Compound  Symmetry  System  Method  Remark  Result  experiment
Pb4AtI7  #8  -  HSE  -  computed smallest direct gap 2.832 eV  -
ordered MgP0.5Sb1.5  #36  -  PBE0  -  computed smallest direct gap 1.539 eV  -
anti-Ruddlesden–Popper Ca4As2O  I4/mmm  -  vdW-DF-cx  -  computed smallest direct gap 1.506 eV  -
Ga7P4As3  #160  -  HSE  -  computed smallest direct gap 1.839 eV  -
thiourea (CH4N2S) phase VI  Pnma  -  HSE06+D3  -  computed smallest direct gap 4.727 eV; harmonic mean of the directional hole effective masses 2.288 mₑ  -
α-niobium(IV) oxide  #88  -  HISS  -  computed smallest direct gap 1.970 eV; Hill-averaged shear modulus GH 112.8 GPa; modulus of elasticity (Hill average) 296.1 GPa; C11 500.5 GPa; C12 91.30 GPa; C13 183.5 GPa  shear modulus 97.7 GPa (tetragonal, 298 K, Hill average from single-crystal constants, ultrasonic pulse), C11 433 GPa (low-temperature phase (distorted rutile), single crystal, low temperature), C12 93 GPa (single crystal, 293 K), C13 171 GPa (single crystal, 293 K)
PbFBr  #129  -  SOGGA11  -  computed smallest direct gap 3.226 eV  -
MgTe (magnesium telluride)  #166  -  r2SCAN+D3(BJ)  -  computed smallest direct gap 2.802 eV  MgTe (F-43m): band gap 3.67 eV (2 K)
SbN9  #148  at 2 GPa  GW (G0W0 from HSE06)  -  computed smallest direct gap 4.858 eV; median optical excitation energy 8.039 eV  -
I2Br  C2  +1% uniaxial strain along [100]  DD-r2SCANH  doubtful: differences from other cells or methods may come from unequal k-meshes, smearings or other settings  computed smallest direct gap 2.505 eV  -
SnSi5C6  #146  -  r2SCAN+rVV10  -  computed smallest direct gap 2.980 eV  -
In5BiS9  Cm  -  rev-vdW-DF2  -  computed smallest direct gap 1.492 eV  -
C4H3N3  #7  -  DD-RSH-CAM  -  computed smallest direct gap 7.607 eV  -
C12H4N4S3  #33  at 4.5 GPa  HSE06+D3(BJ)  -  computed smallest direct gap 1.728 eV  -
NbNO2F6  #12  at 1 GPa  HSE06+D3  -  computed smallest direct gap 6.098 eV  -
LiBa2AgAs2  #187  -  HSE  -  computed smallest direct gap 1.264 eV  -
Sc3GaO6  #146  -  evGW0@r2SCAN  -  computed smallest direct gap 7.230 eV; median optical excitation energy 10.96 eV  -
α-Bi2O3  P21/c  +2% uniaxial strain along [100]  GW (G0W0 from HSE06)  -  computed smallest direct gap 3.705 eV  unstrained Bi2O3 (β, tetragonal, P-421c): band gap 2.58 eV
MgCd4Zn3Se8  P3m1  -  r²SCAN  -  computed smallest direct gap 1.201 eV  -
post-aragonite calcium carbonate  -  at 2 GPa  r²SCAN  -  computed smallest direct gap 5.081 eV  -
BeAs2  #15  +1.6% biaxial strain in the (001) plane  r²SCAN  -  computed smallest direct gap 0.564 eV  -
C8H12N4  #2  +2.4% uniaxial strain along [001], other dimensions held  HSE06+D3  -  computed smallest direct gap 4.937 eV  -
ordered Ge0.5Si0.5O2  #109  -1.5% biaxial strain in the (001) plane  r2SCAN0  -  computed smallest direct gap 6.780 eV  -
Ag2PbGeO4  #187  -  r²SCAN  -  computed smallest direct gap 1.410 eV  -
RbZnCoH6  #149  -  TASK  -  computed smallest direct gap 2.654 eV  -
Ag4SeO5  #87  on the lattice of Ag4TeO5  HSE  -  computed smallest direct gap 0.641 eV  -
ordered Cs0.25Li0.75TaS3  #204  -  r²SCAN  -  computed smallest direct gap 0.424 eV  -
BaSrYSbO6  #82  -  DD-PBE0  -  computed smallest direct gap 6.354 eV  -
HfSnO4  Pmn21  +1% uniaxial strain along [001]  HSE06@PBE  -  computed smallest direct gap 4.103 eV  -
ordered Cd0.125Hg0.375Zn0.5Se  #156  on the lattice of CdHg3Zn4S8  HSE  -  computed smallest direct gap 0.944 eV  -
C6H4S4  P-1  at 0.5 GPa  r2SCAN+D3(BJ)  -  computed smallest direct gap 1.788 eV  -
HZnOF  #31  -  QSGW  -  computed smallest direct gap 7.397 eV  -